Q: What does HSEsol give for Cd2HgSSe2 in #36?
A: The computed least direct gap is 1.11 eV, the density is 6.33 g/cm³ and the energy above competing phases is 19 meV/atom.

Q: What does HSE06 give for HoTaO4 in C2/c (remark: 4f levels left out)?
A: The computed least direct gap is 5.91 eV and the computed band gap with spin-orbit coupling is 5.71 eV.

Task: estimate the HSE06 result for Mg2HgCdSe4 in I-42m.
Answer: computed least direct gap 1.94 eV, density 5.07 g/cm³ and energy above competing phases 9 meV/atom

Task: estimate the HSE06 result for Ca2Ge7O16 in P-4b2.
Answer: computed least direct gap 5.09 eV and computed band gap with spin-orbit coupling 5.06 eV
Measurements on it find an optical gap of 5.5 eV (powder, diffuse reflectance).

Task: estimate the HSE06 result for Ca2NdNbO6 in P21/c (remark: 4f levels left out).
Answer: computed least direct gap 5.00 eV and computed band gap with spin-orbit coupling 4.78 eV

Task: estimate the HSE06 result for CN2Zn in #166.
Answer: computed least direct gap 4.77 eV

Q: What does HSE06 give for rhombohedral BaO3Ti in #160?
A: The computed least direct gap is 4.36 eV and the computed band gap with spin-orbit coupling is 3.97 eV.
Measurements on BaO3Ti (P4mm) find a band gap of 3.3 eV. Measurements on BaO3Ti (tetragonal, P4mm) find a smallest direct gap of 3.05 eV (single crystal, 298 K, from k^2 extrapolation, optical absorption edge).

Task: estimate the HSE06 result for Mg3Se4Zn in #215.
Answer: computed least direct gap 3.17 eV, computed band gap with spin-orbit coupling 3.04 eV, density 3.69 g/cm³ and energy above competing phases 14 meV/atom

Q: What does HSE06 give for GeO4Si in #152?
A: The computed least direct gap is 6.59 eV, the density is 3.39 g/cm³ and the energy above competing phases is 21 meV/atom.

Q: What does HSE06 give for MgO2Zn in #62?
A: The computed least direct gap is 3.07 eV.
Experiment gives MgO2Zn (alloy, P63mc) a band gap of 4.5 eV (film).

Q: What does HSE06 give for O3Sn2 in #148?
A: The computed least direct gap is 3.47 eV and the computed band gap with spin-orbit coupling is 3.45 eV.

Task: estimate the HSE06 result for Cd2STe in #115.
Answer: computed least direct gap 1.38 eV